Simulation summary

Task: estimate the rev-vdW-DF2 result for the (110) surface plane of Rh-Co compound Rh₄Co₅ (I4/mmm) (10.8 Å thick film).
Answer: DOS within ~0.2 eV of E_F 1.561 states/eV per atom, spin polarization P close to the Fermi level -29.41 % and maximum local spin moment 1.840 μB

Task: estimate the GGA-PBEsol result for the (010) surface plane of UCoGe (uranium cobalt germanide) (Pnma) (4.3 Å thick film).
Answer: DOS within ~0.2 eV of E_F 1.448 states/eV per atom, spin polarization P close to the Fermi level 25.99 % and maximum local spin moment 0.496 μB

Task: estimate the HSE result for a (110) film of Ta3Cr (about 9 Å thick, with W for the outermost Cr).
Answer: DOS within ~0.2 eV of E_F 0.712 states/eV per atom

Task: estimate the HISS result for the (010) surface plane of ordered TiNiGe₀.₅Si₀.₅ (Pmc2₁) (14.0 Å thick film).
Answer: DOS within ~0.2 eV of E_F 0.317 states/eV per atom

Task: estimate the DFT-LDA result for the (0001) surface plane of Au-Ag compound Au₇Ag₂ (P3̄1m) (14.2 Å thick film).
Answer: DOS within ~0.2 eV of E_F 0.284 states/eV per atom

Task: estimate the HSE result for a (001) slab of Mg-Sc-Ni compound MgScNi (~8 Å thick, indexed on the ordered crystal's axes, outermost Mg replaced by Cd).
Answer: DOS within ~0.2 eV of E_F 0.649 states/eV per atom

Q: What does r²SCAN+SOC give for the (110) surface of NbIr4Al5 (P4/mmm) (8.4 Å film)?
A: The DOS within ~0.2 eV of E_F is 0.407 states/eV per atom.

Task: estimate the HSE result for the (110) surface of RuFeRhGa (F-43m) (4.2 Å film).
Answer: DOS within ~0.2 eV of E_F 0.338 states/eV per atom, spin polarization P close to the Fermi level -30.95 % and maximum local spin moment 3.520 μB

Task: estimate the GGA-PBEsol result for the (100) surface plane of Cu₂InFeSe₄ (copper indium iron selenide) (I4̄2m) (8.5 Å thick film).
Answer: DOS within ~0.2 eV of E_F 0.554 states/eV per atom, spin polarization P close to the Fermi level 7.15 % and maximum local spin moment 3.116 μB

Q: What does r²SCAN+rVV10 give for a freestanding sheet of MnCoSe₂ (manganese cobalt selenide) (P4̄m2) (4 ML) (remark: doubtful: the run may have ended in a false, metastable or unconverged electronic or spin state)?
A: The DOS within ~0.2 eV of E_F is 0.774 states/eV per atom, the spin polarization P close to the Fermi level is 1.29 % and the maximum local spin moment is 3.702 μB.

Task: estimate the r²SCAN result for the (010) surface plane of Ba-Rh-In compound BaRh₂In₅ (Immm) (11.7 Å thick film).
Answer: DOS within ~0.2 eV of E_F 0.572 states/eV per atom

Task: estimate the AM05 result for the (10-10) surface of Mg5Bi (P-62m) (14.4 Å film).
Answer: DOS within ~0.2 eV of E_F 0.528 states/eV per atom

Task: estimate the r²SCAN result for IrCo3Ni2 (P3m1).
Answer: DOS within ~0.2 eV of E_F 0.838 states/eV per atom, spin polarization P close to the Fermi level -56.07 % and maximum local spin moment 2.002 μB

Task: estimate the r²SCAN result for the (110) surface plane of Cu₄Si (copper silicide) (I4/m) (11.9 Å thick film).
Answer: DOS within ~0.2 eV of E_F 0.285 states/eV per atom

Task: estimate the GGA-PBEsol result for a (110) slab of V-Fe-Pt compound VFe₂Pt₃ (thickness ≈ 8 Å, indexed as {110} in the underlying tetragonal cell, Co substituted for the outermost Fe) (remark: doubtful).
Answer: DOS within ~0.2 eV of E_F 1.113 states/eV per atom, spin polarization P close to the Fermi level -27.91 % and maximum local spin moment 2.917 μB

Task: estimate the HSE12 result for the (10-10) surface of TiCu2 (P63/mmc) (8.3 Å film).
Answer: DOS within ~0.2 eV of E_F 0.271 states/eV per atom, spin polarization P close to the Fermi level -3.22 % and maximum local spin moment 1.657 μB

Q: What does HSE give for the (101) surface plane of Y-Au-Al compound Y₅Au₄Al (P4/mmm) (3.5 Å thick film)?
A: The DOS within ~0.2 eV of E_F is 1.050 states/eV per atom.

Q: What does vdW-DF3-opt2 give for Cu5Al (P-62m)?
A: The DOS within ~0.2 eV of E_F is 0.284 states/eV per atom.

Task: estimate the HSE06+D3(BJ) result for a freestanding sheet of TiHfTaSe₆ (titanium hafnium tantalum selenide) (Cm) (2 ML).
Answer: DOS within ~0.2 eV of E_F 0.288 states/eV per atom

Task: estimate the WC result for a (010) film of Pt2B (about 8 Å thick, with Ni for the outermost Pt).
Answer: DOS within ~0.2 eV of E_F 0.511 states/eV per atom

Task: estimate the N12 result for the (10-10) surface of BaSr2Au6 (P6/mmm) (7.1 Å film) (remark: doubtful).
Answer: DOS within ~0.2 eV of E_F 0.275 states/eV per atom

Task: estimate the GGA-PBEsol result for the (101̄0) surface plane of La-Zn-Al compound La₂Zn₃Al₆ (P6̄2m) (20.1 Å thick film).
Answer: DOS within ~0.2 eV of E_F 0.475 states/eV per atom

Q: What does HSE give for Hf3Ni2Si4 (C2/m)?
A: The DOS within ~0.2 eV of E_F is 0.238 states/eV per atom.

Task: estimate the HISS result for the (10-10) surface of YCu3Ga2 (P63/mmc) (3.5 Å film).
Answer: DOS within ~0.2 eV of E_F 0.325 states/eV per atom

Task: estimate the OFR2 result for the (100) surface plane of V₂MoB₄ (vanadium molybdenum boride) (Immm) (7.5 Å thick film).
Answer: DOS within ~0.2 eV of E_F 0.489 states/eV per atom

Q: What does GGA-PBEsol give for NdCo2P2 (I4/mmm)?
A: The DOS within ~0.2 eV of E_F is 1.704 states/eV per atom, the spin polarization P close to the Fermi level is 74.44 % and the maximum local spin moment is 3.103 μB.
In experiments on it, the ordered moment is 2.78 μB (for Nd, 2 K, neutron powder diffraction).

Q: What does GGA-PBEsol give for the Co-Pt-Cu compound Co₃Pt₄Cu (P4/mmm)?
A: The DOS within ~0.2 eV of E_F is 0.966 states/eV per atom, the spin polarization P close to the Fermi level is -55.90 %, the modulus of rigidity (Hill average) is 111.2 GPa, the Young's modulus (Voigt–Reuss–Hill average) is 289.7 GPa, the elastic stiffness c11 is 444.7 GPa and the elastic stiffness c12 is 118.4 GPa.

Task: estimate the GGA-PBEsol result for the (100) surface plane of Ca-Mg-Ga compound CaMg₅Ga₂ (Immm) (10.1 Å thick film) (remark: doubtful).
Answer: DOS within ~0.2 eV of E_F 0.429 states/eV per atom

Task: estimate the optB86b-vdW result for Fe2AlSi (P4/mmm).
Answer: DOS within ~0.2 eV of E_F 0.875 states/eV per atom and ⟨v_F⟩ 2.801 10⁵ m/s

Q: What does r²SCAN give for the (101) surface plane of Ta-Fe-Zn compound Ta₄FeZn (P4/mcc) (7.8 Å thick film)?
A: The DOS within ~0.2 eV of E_F is 1.036 states/eV per atom.

Task: estimate the GGA-PBEsol result for the (100) surface plane of TiVO₃ (titanium vanadium oxide) (P2₁/m) (9.1 Å thick film).
Answer: DOS within ~0.2 eV of E_F 0.485 states/eV per atom, spin polarization P close to the Fermi level 27.17 % and maximum local spin moment 0.497 μB

Task: estimate the r²SCAN+rVV10 result for the (100) surface plane of Sc₂Mn₂Ga₂C (scandium manganese gallium carbide) (C2/m) (8.7 Å thick film).
Answer: DOS within ~0.2 eV of E_F 0.543 states/eV per atom, spin polarization P close to the Fermi level 9.61 % and maximum local spin moment 3.656 μB